CuSiO3 (space group Pmma, #51), Fe_{Si} center, substituted fraction x = 1/6
functional: HSE
remark: not the ground state; doubtful: the run may have ended in a false, metastable or unconverged electronic or spin state
theoretical maximum bandgap in the neighbourhood of the Fermi energy: 2.171 eV
M_tot per cell: 2 μ_B
largest single-site spin moment (m_max): 3.956 μ_B
measured: undoped CuSiO3 (dehydrated dioptase, R-3): band gap 3.52 eV (powder, 300 K, UV-VIS reflectance)

In2Ga3P5 (space group I-4m2, #119), (100) slab, slab thickness = 5.9 Å
functional: r²SCAN
theoretical band gap Eg: 0.6 eV
measured: Ga0.6In0.4P (alloy, F-43m): optical gap 1.85 eV (continuous film 3-3.5 nm thick on GaP(111), ion-implanted and annealed, light absorption edge extrapolation)

Mg2Ga (space group R32)
functional: AM05
remark: doubtful: it includes the strain energy of another functional's geometry
ΔEf: -0.1 eV atom⁻¹
measured: Mg2Ga (P-62c): formation enthalpy -27.2 kJ/mol (derived from measured fusion and liquid mixing enthalpies, fusion and mixing calorimetry)

LaPd4P2 (space group P42/mnm, #136)
functional: GGA-PBEsol
DOS near EF (about ±0.4 eV): 0.621 states/eV per atom

FeSi-type RuSi (space group P213, #198), Re_{Ru} center, substituted fraction x = 1/16
functional: r²SCAN
a-axis lattice constant: 4.711 Å
⟨d⟩ from the doped site to its 13 NNs: 2.703 Å
change in cell volume per atom: 0.336 %

La2YNi2B2N3 (space group I4/mmm, #139), (100) slab, slab thickness = 3.6 Å
functional: PBEsol+DMFT
largest local d moment surviving at long times in the paramagnet: 0.005 μ_B
instantaneous d-shell moment (maximum over sites): 0.705 μ_B
m*/m_band: 1.008

CaMgLa2 (space group P4mm, #99), (110) slab, slab thickness = 13.0 Å
functional: GGA-PBEsol
surface energy: 0.7 J m⁻²

La2FeCoCGe2 (space group Cm, #8), (010) slab, slab thickness = 10.1 Å
functional: HSE
theoretical band gap Eg: 0.0 eV

V4C2PS (space group P-6m2, #187), neutral Vac_{V} center (site 1 of 2), simulation box of 32 atoms
functional: r²SCAN
mean radial displacement of the defect's first coordination shell (positive outward): -0.004 Å
displacement d_max of the most displaced host atom: 0.071 Å

Ti5Pt3 (space group P63/mcm, #193), neutral V_{Ti} center (15-fold site), 32-atom cell, Ti-rich growth conditions
functional: GGA-PBEsol
formation energy E_f: 3.3 eV

Au3Ag (space group I4/mmm)
functional: mBEEF
DOS near EF (about ±0.2 eV): 0.267 states/eV per atom
average electron speed at the Fermi level: 12.43 10⁵ m/s

Zn2Cl3Br (space group Pmm2, #25), Cd_{Zn} center (next to 2 Br and 2 Cl), substituted fraction x = 1/8
functional: r²SCAN+D3(BJ)-ATM
substitutional energy: 0.3 eV